With r2SCAN, we obtain for Co3FeGa4 (P4/mmm) a volume of 11.9 Å³ per atom.
Calculations on CoSi3Zr (Cmmm) with r2SCAN yield a volume of 14.8 Å³ per atom.
With r2SCAN, we obtain for PbSb2O6-type CaO6Sb2 a volume of 13.4 Å³ per atom. In experiments on it, the volume is 13.27 Å³/atom (294 K, diffraction).
With r2SCAN, we obtain for Y2Be2GeO7 (P-421m) a volume of 10.9 Å³ per atom. When it is measured, the volume is 10.94 Å³/atom (diffraction).
Calculations on CrPd23Sb12Te12 (R3) with r2SCAN yield a volume of 21.3 Å³ per atom.
Calculations on CaPPd3 (P4/nmm) with r2SCAN yield a volume of 17.6 Å³ per atom.
Calculations on Cu3LiTe4Ti (P-43m) with r2SCAN+rVV10 yield a volume of 24.6 Å³ per atom.
With r2SCAN+rVV10, we obtain for Y2Se (Cmcm) a volume of 27.6 Å³ per atom.
With r2SCAN, we obtain for Ga9Mn3Si (P63/mmc) (nonmagnetic calculation) a volume of 14.2 Å³ per atom.
Calculations on BaMgSn2 (Pnma) with r2SCAN yield a volume of 31.8 Å³ per atom.
With r2SCANh, we obtain for O4VZr (P2/c) a volume of 10.3 Å³ per atom.
With r2SCANh, we obtain for HgMg7S24Zn16 (Pm) a volume of 20.7 Å³ per atom.
With r2SCAN, we obtain for PbPtTe (P213) a volume of 24.8 Å³ per atom.
With HSE06, we obtain for O7Pr3Sb (Cmcm) a volume of 14.7 Å³ per atom.
With r2SCAN, we obtain for S2Ti (R3m) (nonmagnetic calculation) a volume of 19.7 Å³ per atom. When S2Ti (C2/m) is measured, the volume is 39.12 Å³/atom (diffraction).
Calculations on HfS4Sr2 (Pbam) with r2SCANh yield a volume of 24.9 Å³ per atom.
With r2SCAN+rVV10, we obtain for Ba3O7Sr4 (Immm) a volume of 18.7 Å³ per atom.
With r2SCAN, we obtain for Au2Lu (I4/mmm) a volume of 19.9 Å³ per atom.
With r2SCAN, we obtain for HoPd3S4 (Pm-3n) a volume of 18.4 Å³ per atom.
With r2SCAN+U, we obtain for α-AgO3V a volume of 14.4 Å³ per atom. In experiments on it, the volume is 14.08 Å³/atom (diffraction).
Calculations on Cu16Ga15S8Se24W (P1) with r2SCAN yield a volume of 21.0 Å³ per atom.
With r2SCAN+D4, we obtain for 2H-S2W a volume of 18.2 Å³ per atom. Experimentally, it has a volume of 17.68 Å³/atom (diffraction).
Calculations on AuGa3Mg3 (C2/m) with r2SCAN yield a volume of 18.9 Å³ per atom.
Calculations on Li4N2Sr (I41/amd) with r2SCAN yield a volume of 13.8 Å³ per atom.
With r2SCAN, we obtain for AgSn3Ti5 (P63/mcm) a volume of 18.5 Å³ per atom.
With r2SCANh, we obtain for As32CdMg7Si16Zn8 (I-4) a volume of 22.4 Å³ per atom.
Calculations on AlF5K2 (P4/mmm) with r2SCAN yield a volume of 16.1 Å³ per atom. In the lab, AlF5K2 (P4/mmm) shows a volume of 16.45 Å³/atom (diffraction).
Calculations on AsK3Se3 (P213) with r2SCAN yield a volume of 33.1 Å³ per atom.
Calculations on Sr23SnNb4O32 (Cm) with HSE06 yield a volume of 17.3 Å³ per atom.
With r2SCAN, we obtain for In5Pd2Sr (Immm) a volume of 23.6 Å³ per atom.
Calculations on Dy2Zr2O7 (Fd-3m) with r2SCAN yield a volume of 13.1 Å³ per atom.
With r2SCAN, we obtain for NbTa6 (R-3) a volume of 18.0 Å³ per atom.